At the PBEsol level, Ga2 Mn1 Ni3 (No. 164) (+0.75% biaxial strain parallel to (0001)) shows a V/N of 11.9 Å^3/atom. According to BEEF-vdW, ordered Cd0.25Hg0.75O (No. 6) (-1% biaxial strain parallel to (010)) has a V/N of 16.8 Å^3/atom. According to PET-OMAD-S (machine-learned potential), ordered Cs0.5K0.5CdAs (No. 12) has a V/N of 31.7 Å^3/atom. When CaTiO3 (Pnma) is measured, the volume is 11.17 Å³/atom (298 K, diffraction). At the PBEsol+U level, CaTiO3 (R-3) shows a V/N of 12.2 Å^3/atom. According to revPBE0, Al1 As2 B4 P3 (No. 160) (under 3 GPa pressure) has a V/N of 13.8 Å^3/atom. At the r2SCAN level, Al2 Pt1 Ti6 (No. 189) shows a V/N of 16.8 Å^3/atom. When Au2 Ca1 Si2 (I4/mmm) is measured, the volume is 18.70 Å³/atom (diffraction). At the HSE06 level, Au2 Ca1 Si2 (No. 139) shows a V/N of 18.9 Å^3/atom. At the HSE06 level, Al1 Si2 Zr2 (No. 71) shows a V/N of 17.1 Å^3/atom. At the TM level, Ta2NbAsP2 (Amm2) (-2% uniaxial strain along [001]) shows a V/N of 15.9 Å^3/atom. According to rVV10, ordered GeSe0.5S0.5 (No. 8) (remark: doubtful: it relaxed to a cell whose proportions differ from the given one's by over 8%) has a V/N of 24.1 Å^3/atom. At the PBEsol level, Cu2 Ge1 Hg1 S2 Te2 (No. 5) (-2% biaxial strain parallel to (010)) shows a V/N of 23.1 Å^3/atom. In experiments on MoSi2 (I4/mmm), the volume is 13.42 Å³/atom (diffraction). According to HISS, β-moly disilicide (No. 180) has a V/N of 13.0 Å^3/atom. At the PET-MAD-S 1.6+D3(BJ) (machine-learned potential) level, CdSiN2 (I-42d) (+2.4% biaxial strain in the (001) plane) shows a V/N of 11.8 Å^3/atom. According to PBEsol, AuSnSb (F-43m) has a V/N of 25.4 Å^3/atom. At the r2SCAN+D3(BJ)-ATM level, La2ZrScGe2 (Immm) (at 4 GPa) shows a V/N of 24.0 Å^3/atom. According to rev-vdW-DF2, Mg2 Sn2 Sr1 (No. 139) (uniaxial strain ε = +1.2% along [110]) has a V/N of 28.1 Å^3/atom.